First-principles data

crystal	space group	system	experimental value	theory	remark	volume per atom [Å³/atom]
SrZn5	P6/mmm	-	SrZn5 (Pnma): volume = 19.59 Å³/atom (diffraction)	vdW-DF2	-	21.7
orthorhombic lanthanum orthotantalate	-	biaxially strained by -3.6% in the (010) plane	unstrained LaTaO4 (Cmc21): volume = 13.70 Å³/atom (diffraction)	DFT (PBEsol)	-	13.1
Pb2GeSSe2	Imm2	-	-	HISS	-	26.5
magnesium germanium diphosphide (MgGeP2)	P-4m2	-	-	DFT (r2SCAN)	-	21.9
PtCu2Al	F-43m	-	-	PET-OMat-S (machine-learned potential)	-	13.4
Hf6TeSe3	Amm2	+1.5% biaxial strain in the (001) plane	-	r2SCAN+rVV10	-	22.6
NbMoTe4	P-6m2	-	-	DFT-LDA	-	24.2
Eu2Co4AsP3	Amm2	-	-	DFT (r2SCAN)	doubtful: it relaxed to a cell whose proportions differ from the given one's by over 8%	15.8
indium(III) phosphate (InPO4)	I4_1/amd	-	InPO4 (Cmcm): volume = 11.75 Å³/atom (diffraction)	N12	-	10.8
TiPt2Se5Te	Cm	-	-	SCAN+rVV10	-	23.4
Zr2PdGa	P4/mmm	-	-	DFT (PBEsol)	-	17.8
Re3N	P-6m2	-	-	HISS	-	11.9
ordered Hg0.6Zn0.4Te	I-4m2	[001] axis strained uniaxially by -1.2%	-	DFT (r2SCAN)	-	32.5
ZnInPTe	R3m	-	-	vdW-DF2	-	30.3
Rb2PdF2I2	Pmm2	-	-	optB88-vdW	-	30.7
CaInPd2	P4/mmm	-	-	hybrid DFT (HSE06)	-	19.2
Zn2Cd3Te5	I-4m2	-	-	DFT (r2SCAN)	-	32.5
HgBe4S5	I-4m2	[110] axis strained uniaxially by -1%	-	PET-OMAD-S+D3(BJ) (machine-learned potential)	-	15.5
Al5N2P2Sb	R3m	-	-	N12	-	16.4
HP-Bi2O3	P31c	+0.8% biaxial strain in the (10-10) plane	unstrained Bi2O3 (P-421c): volume = 16.91 Å³/atom (diffraction)	r2SCANh+SOC	-	16.3
sulphur (S)	Cmme	at 1 GPa	S (Fddd) at ambient pressure: volume = 25.76 Å³/atom (298 K, diffraction)	DFT-LDA	-	20.6
CaFe2Al3	P4/mmm	-	-	SevenNet-0 (machine-learned potential)	-	15.4
Zr3Te2Se	R32	-	-	DFT-LDA	-	21.7
AlIn3P2Sb2	Cm	-	-	OFR2	-	28.1
TaNbRu3	Cmcm	-	-	MS-PBEl	-	15.5
1T-tantalum(IV) selenide	-	[11-20] axis strained uniaxially by -0.8%	unstrained TaSe2 (P63/mmc): volume = 21.75 Å³/atom (diffraction)	rev-vdW-DF2	-	22.1
PbBrI	R-3m	-	-	HSE06+D3	-	40.6
RhCuAl2	Fm-3m	-	-	WC	-	13.1
Nb2Mo2CN3	P3m1	-	-	PET-MAD-S 1.6 (machine-learned potential)	-	10.6
B5PAs3Sb	R3m	-	-	DFT (PBEsol)	-	14.0
Ba2LaNbO6	C2/m	-	volume = 16.10 Å³/atom (diffraction)	WC	-	16.0
In3AlAs2Sb2	Fmm2	-	-	PET-OMAD-S (machine-learned potential)	-	29.8